DFT results

Calculations on Cs2SrH4 (I4/mmm) with HSE06 (remark: without LO-TO splitting) yield a highest zone-center phonon of 1053 cm⁻¹. Calculations on the Sc-Pd-In compound ScPdIn2 (#123) with PET-MAD-S 1.6 (machine-learned potential) (remark: without LO-TO splitting) yield a highest zone-center phonon of 187 cm⁻¹. Calculations on Ge6SiO8 (F-43m) with PBEsol (remark: without LO-TO splitting) yield a highest zone-center phonon of 856 cm⁻¹. Experimentally, unstrained ZrS2 (1T trigonal, P-3m1) has a highest zone-centre phonon of 334 cm⁻¹ (300 K, micro-Raman spectroscopy). Calculations on ZrS2 (P63mc) (-4.5% biaxial strain in the (0001) plane) with MACE-MPA-0+D3(BJ) (machine-learned potential) (remark: without LO-TO splitting) yield a highest zone-center phonon of 348 cm⁻¹. Calculations on the hafnium tantalum tungsten oxide HfTa2WO10 (#99) with PBEsol (remark: without LO-TO splitting) yield a highest zone-center phonon of 1015 cm⁻¹. With PBEsol, we obtain for the V-Nb compound VNb (#227) (remark: without LO-TO splitting) a highest zone-center phonon of 241 cm⁻¹. With LDA, we obtain for the indium aluminum phosphide InAlP2 (#115) (under an applied pressure of 2 GPa) (remark: without LO-TO splitting) a highest zone-center phonon of 441 cm⁻¹. Calculations on Pb2NiF6 (P-3) with BEEF-vdW (remark: without LO-TO splitting) yield a highest zone-center phonon of 379 cm⁻¹. With PBEsol, we obtain for the Au-Zn compound Au3Zn2 (#71) (remark: without LO-TO splitting) a highest zone-center phonon of 162 cm⁻¹. With PET-OMat-S (machine-learned potential), we obtain for LaAuZn2Ge (Imm2) (remark: without LO-TO splitting) a highest zone-center phonon of 219 cm⁻¹. Measurements on unstrained InTaO4 (P2/c) find a highest zone-centre phonon of 829 cm⁻¹ (powder, Raman scattering). With r2SCAN, we obtain for indium tantalate (InTaO4) (#65) (+2% uniaxial strain parallel to [100]) (remark: without LO-TO splitting) a highest zone-center phonon of 787 cm⁻¹. With HSE06, we obtain for Sn2Ge3C (P3m1) (remark: without LO-TO splitting) a highest zone-center phonon of 609 cm⁻¹.